Computed values

Crystal	Symmetry	System	Functional	Remark	Result	experimental value
CoHgAsBr	P3m1, No. 156	-	PBE	-	density 7.338 g/cm³; mean distance to the nearest neighbour 2.393 Å; lattice constant a 3.630 Å; lattice constant c 8.217 Å; mean distance from the Co site to its 4 nearest neighbours 2.277 Å	-
WTeO6	Fm-3m, No. 225	-	PBEsol	-	density 6.238 g/cm³; mean distance to the nearest neighbour 1.889 Å; lattice constant a 7.570 Å; mean distance from the Te site to its 5 nearest neighbours 1.897 Å	-
TaReS2Se2	P-6m2, No. 187	-	PBE+D3(BJ)	-	density 8.438 g/cm³; mean distance to the nearest neighbour 2.490 Å; lattice constant a 3.332 Å; lattice constant c 12.06 Å; mean distance from the Ta site to its 6 nearest neighbours 2.576 Å	-
TaMn6Al3As3	P-6m2, No. 187	-	PBEsol	-	density 7.725 g/cm³; mean distance to the nearest neighbour 2.508 Å; lattice constant a 4.959 Å; lattice constant c 8.240 Å; mean distance from the Ta site to its 20 nearest neighbours 3.039 Å	-
BaMnGe2	I4/mmm	-	PBEsol	-	density 6.083 g/cm³; mean distance to the nearest neighbour 2.714 Å; lattice constant a 3.830 Å; lattice constant c 25.13 Å; mean distance from the Ge site to its 4 nearest neighbours 2.576 Å	-
InB3N4	Pmm2, No. 25	-	rev-vdW-DF2	-	density 3.700 g/cm³; mean distance to the nearest neighbour 1.527 Å; lattice constant a 2.690 Å; lattice constant b 6.611 Å; lattice constant c 5.129 Å; mean distance from the In site to its 3 nearest neighbours 1.889 Å	-
AgCrS2	R3m, No. 160	AFM, alternating (0001) planes	PBEsol	-	density 5.351 g/cm³; mean distance to the nearest neighbour 2.372 Å	-
kesterite Cu2ZnSiS4	I-4, No. 82	-	PBEsol	-	density 4.096 g/cm³; mean distance to the nearest neighbour 2.209 Å; lattice constant a 5.232 Å; lattice constant c 10.33 Å; mean distance from the S site to its 4 nearest neighbours 2.258 Å	Cu2ZnSiS4 (orthorhombic wurtz-stannite, Pmn21): density = 3.97 g/cm³ (calculated from X-ray cell)
InGaSb2N4	Pm, No. 6	-	r2SCAN	-	density 6.075 g/cm³; mean distance to the nearest neighbour 2.003 Å; lattice constant a 5.200 Å; lattice constant b 3.370 Å; lattice constant c 7.819 Å; β of the conventional cell 105.0 °	-
Ge2SnN4	Pm, No. 6	-	PBEsol	-	density 5.613 g/cm³; mean distance to the nearest neighbour 1.878 Å; lattice constant a 8.171 Å; lattice constant b 3.191 Å; lattice constant c 8.216 Å; β of the conventional cell 117.9 °	-
Zr3Cu4Si2	P-62m, No. 189	-	PBEsol	-	density 7.129 g/cm³; mean distance to the nearest neighbour 2.490 Å; lattice constant a 6.300 Å; lattice constant c 3.957 Å; mean distance from the Si site to its 9 nearest neighbours 2.638 Å	a = 6.372, c = 3.98 Å (diffraction)
La2CoO4	Cmmm	-	PBEsol	not the ground state	density 7.428 g/cm³; mean distance to the nearest neighbour 2.122 Å; lattice constant a 5.313 Å; lattice constant b 12.70 Å; lattice constant c 5.312 Å; mean distance from the Co site to its 4 nearest neighbours 1.878 Å	-
pyrochlore Y2Pt2O7	-	-	LDA	-	density 8.891 g/cm³; mean distance to the nearest neighbour 2.046 Å; lattice constant a 10.05 Å; mean distance from the Pt site to its 6 nearest neighbours 1.997 Å	-
ordered Ti0.5Hf0.5Si	Pmmm, No. 47	-	LDA	-	density 7.691 g/cm³; mean distance to the nearest neighbour 2.661 Å; lattice constant a 3.707 Å; lattice constant b 3.819 Å; lattice constant c 4.309 Å; mean distance from the Hf site to its 12 nearest neighbours 2.794 Å	-
SnZnO2	P4/nmm	-	rev-vdW-DF2	-	density 5.936 g/cm³; mean distance to the nearest neighbour 2.079 Å; lattice constant a 3.887 Å; lattice constant c 8.004 Å; mean distance from the Zn site to its 4 nearest neighbours 2.020 Å	-
Au2GaAlO4	P-3m1, No. 164	-	PBE	-	density 9.598 g/cm³; mean distance to the nearest neighbour 2.018 Å; lattice constant a 2.990 Å; lattice constant c 12.39 Å; mean distance from the Au site to its 2 nearest neighbours 2.119 Å	-
HfNiGe	F-43m, No. 216	(001) in-plane biaxial strain of +2%	PBEsol	-	density 10.37 g/cm³; mean distance to the nearest neighbour 2.526 Å; shortest distance from Hf to its first shell of neighbours 2.526 Å; longest distance from Hf to its first shell of neighbours 2.526 Å; strain normal to the (001) plane -1.380 %	-
KLaSn2O6	P4/mmm, No. 123	-	PBE	-	density 6.118 g/cm³; mean distance to the nearest neighbour 2.211 Å; lattice constant a 4.098 Å; lattice constant c 8.267 Å; mean distance from the Sn site to its 6 nearest neighbours 2.071 Å	-
Ge2ZrTiO6	Pmm2, No. 25	-	PBE	-	density 4.539 g/cm³; mean distance to the nearest neighbour 1.960 Å; lattice constant a 3.887 Å; lattice constant b 7.705 Å; lattice constant c 4.646 Å; mean distance from the Ge site to its 8 nearest neighbours 2.591 Å	-
ZnIn2Se4	Aem2, No. 39	-	PBEsol	-	density 5.471 g/cm³; mean distance to the nearest neighbour 2.519 Å; lattice constant a 8.035 Å; lattice constant b 8.042 Å; lattice constant c 11.48 Å	ZnIn2Se4 (defect chalcopyrite, I-4): density = 5.44 g/cm³
Gd2AuSn4	P-4m2, No. 115	-	PBEsol	-	density 9.177 g/cm³; mean distance to the nearest neighbour 2.946 Å; lattice constant a 4.456 Å; lattice constant c 8.987 Å; mean distance from the Sn site to its first shell of neighbours 3.284 Å	-
ZnZr2	I4/mmm, No. 139	-	LDA	-	density 7.185 g/cm³; mean distance to the nearest neighbour 2.862 Å; lattice constant a 3.132 Å; lattice constant c 11.68 Å; mean distance from the Zn site to its 8 nearest neighbours 2.862 Å	a = 3.3, c = 11.26 Å (MoSi2 type)
Cd3AsP	Cmme	-	PBE	-	density 5.719 g/cm³; mean distance to the nearest neighbour 2.722 Å; lattice constant a 8.770 Å; lattice constant b 9.176 Å; lattice constant c 6.395 Å; mean distance from the P site to its 6 nearest neighbours 2.708 Å	-
In	P6/mmm, No. 191	-	PBEsol	-	density 7.238 g/cm³; mean distance to the nearest neighbour 3.021 Å; lattice constant a 3.173 Å; lattice constant c 3.021 Å; mean distance from the In site to its 8 nearest neighbours 3.135 Å	In (face-centred tetragonal, I4/mmm): density = 7.3 g/cm³ (293 K)
VNiSi	F-43m, No. 216	-	LDA	-	density 5.882 g/cm³; mean distance to the nearest neighbour 2.329 Å; lattice constant a 5.378 Å; mean distance from the V site to its 4 nearest neighbours 2.329 Å	-
Si7C	P-43m, No. 215	under uniaxial strain of +2% in the [001] direction	PBE	-	density 2.439 g/cm³; mean distance to the nearest neighbour 2.149 Å; shortest distance from Si to its first shell of neighbours 2.031 Å; longest distance from Si to its first shell of neighbours 2.348 Å; mean transverse strain -0.529 %	-
ScYO3	R3c, No. 161	-	PBE	-	density 4.600 g/cm³; mean distance to the nearest neighbour 2.112 Å; lattice constant a 5.591 Å; lattice constant c 14.55 Å; mean distance from the Y site to its 6 nearest neighbours 2.303 Å	ScYO3 (perovskite, Pnma): density = 4.931 g/cm³ (from unit-cell volume)
Sc3InN4	C2/c	-	PBEsol	-	density 5.518 g/cm³; mean distance to the nearest neighbour 2.207 Å; lattice constant a 11.03 Å; lattice constant b 6.390 Å; lattice constant c 5.536 Å; β of the conventional cell 109.4 °	-
LiNbO3	P4mm, No. 99	-	PBEsol	doubtful: the cells may differ in a second way, such as a distortion that only some of them made, so their differences needn't come from the stated change	density 3.954 g/cm³; mean distance to the nearest neighbour 1.924 Å; lattice constant a 3.898 Å; lattice constant c 4.086 Å; mean distance from the Li site to its 12 nearest neighbours 2.685 Å	LiNbO3 (R3c): density = 4.63 g/cm³ (single crystal)
Sb	P6_3/mmc, No. 194	-	PBEsol	-	density 7.735 g/cm³; mean distance to the nearest neighbour 3.273 Å; lattice constant a 3.393 Å; lattice constant c 5.243 Å; shortest distance from Sb to another atom 3.273 Å	a = 3.33, c = 5.23 Å (diffraction); Sb (grey, R-3m): density = 6.68 g/cm³ (293 K)
Li3Cu5O4	C2, No. 5	-	r2SCAN	-	density 4.475 g/cm³; mean distance to the nearest neighbour 1.823 Å; lattice constant a 5.986 Å; lattice constant b 6.053 Å; lattice constant c 8.249 Å; β of the conventional cell 91.91 °	-
FeCl2	C2/m, No. 12	-	rev-vdW-DF2	not the ground state	density 3.394 g/cm³; mean distance to the nearest neighbour 2.450 Å; lattice constant a 6.221 Å; lattice constant b 3.448 Å; lattice constant c 6.168 Å; β of the conventional cell 110.4 °	FeCl2 (CdCl2 type, R-3m): density = 3.16 g/cm³ (artificial material)